MgV$_2$O$_6$ (C2/m)
functional: GGA-PBEsol
remark: without LO-TO splitting
highest optical phonon frequency at Γ: 1002 1/cm
experiment: highest zone-centre phonon = 925 cm⁻¹ (powder, Raman)

Bi$_3$InO (Pm-3m)
functional: MACE-MPA-0 (machine-learned potential)
remark: without LO-TO splitting
highest optical phonon frequency at Γ: 108 1/cm

PbSnTe$_2$ (R3m)
functional: DFT-LDA
remark: without LO-TO splitting
highest optical phonon frequency at Γ: 140 1/cm
experiment: Pb0.5Sn0.5Te (alloy, cubic rocksalt, Fm-3m): highest zone-centre phonon = 41.13 cm⁻¹ (300 K, inelastic neutron scattering)

SrLi6F8 (R-3)
functional: GGA-PBEsol
remark: without LO-TO splitting
highest optical phonon frequency at Γ: 542 1/cm

Ag2TlBSe4 (I-4)
functional: PET-OMAD-S (machine-learned potential)
remark: without LO-TO splitting
highest optical phonon frequency at Γ: 524 1/cm

tetragonal CdGeBi₂ (I4̄2d), fixed CdPbBi₂ cell
functional: GGA-PBEsol
remark: without LO-TO splitting
highest optical phonon frequency at Γ: 153 1/cm

Sr2CuZnO4 (P4/mmm), on the lattice of Ba2CuZnO4
functional: r2SCAN meta-GGA
remark: without LO-TO splitting
highest optical phonon frequency at Γ: 719 1/cm

Mg$_4$CuGa (I422), (100)-plane biaxial strain: +3%
functional: r2SCAN meta-GGA
remark: without LO-TO splitting
highest optical phonon frequency at Γ: 275 1/cm

Zr3CuZn2 (P4/mmm), on the lattice of Ti3CuZn2
functional: MACE-MPA-0 (machine-learned potential)
remark: without LO-TO splitting
highest optical phonon frequency at Γ: 271 1/cm

NaRhS2 (P-3m1)
functional: r2SCAN meta-GGA
remark: without LO-TO splitting
highest optical phonon frequency at Γ: 327 1/cm

EuPdGe$_3$ (I4mm), at the lattice parameters of EuNiGe$_3$
functional: SevenNet-l3i5 (machine-learned potential)
remark: without LO-TO splitting
highest optical phonon frequency at Γ: 256 1/cm

Nb4Co (I4/m), on the lattice of Nb4Rh
functional: r2SCAN meta-GGA
remark: without LO-TO splitting
highest optical phonon frequency at Γ: 240 1/cm

ZrAuGa2 (P4/mmm)
functional: PET-OMAD-S (machine-learned potential)
remark: without LO-TO splitting
highest optical phonon frequency at Γ: 222 1/cm

CaScS2 (R-3m)
functional: GGA-PBEsol
remark: without LO-TO splitting
highest optical phonon frequency at Γ: 318 1/cm

MgBe$_5$S$_2$Te$_4$ (P3m1), uniaxial strain ∥ [0001]: +3%
functional: CHGNet 0.3.0+D3(BJ) (machine-learned potential)
remark: without LO-TO splitting
highest optical phonon frequency at Γ: 657 1/cm

Pt$_5$Au (P4/mmm), (001) biaxial strain, ε$_∥$ = +2.4%, ε$_⊥$ = 0
functional: SevenNet-0 (machine-learned potential)
remark: without LO-TO splitting
highest optical phonon frequency at Γ: 106 1/cm

TlLiMg$_3$O$_4$ (Cm)
functional: r2SCAN meta-GGA
remark: without LO-TO splitting
highest optical phonon frequency at Γ: 627 1/cm

InGaBAs$_3$ (Cm)
functional: PET-MAD-S 1.6 (machine-learned potential)
remark: without LO-TO splitting
highest optical phonon frequency at Γ: 592 1/cm

ordered BePbP$_{1.5}$Sb$_{0.5}$ (C2)
functional: r2SCAN meta-GGA
remark: without LO-TO splitting
highest optical phonon frequency at Γ: 556 1/cm

B$_4$P$_2$AsSb (Amm2)
functional: GFN1-xTB (tight binding)
remark: without LO-TO splitting
highest optical phonon frequency at Γ: 757 1/cm

MoNbAl$_2$ (P4/mmm)
functional: GGA-PBEsol
remark: without LO-TO splitting
highest optical phonon frequency at Γ: 347 1/cm

NiNb (P2$_1$/m)
functional: HSE06 hybrid DFT
remark: without LO-TO splitting
highest optical phonon frequency at Γ: 263 1/cm

TiPtNi$_2$ (Cmcm)
functional: EAM (force field)
remark: without LO-TO splitting
highest optical phonon frequency at Γ: 315 1/cm

Sr2ZnNBi (P21/m)
functional: PET-OMAD-S+D3(BJ) (machine-learned potential)
remark: without LO-TO splitting
highest optical phonon frequency at Γ: 613 1/cm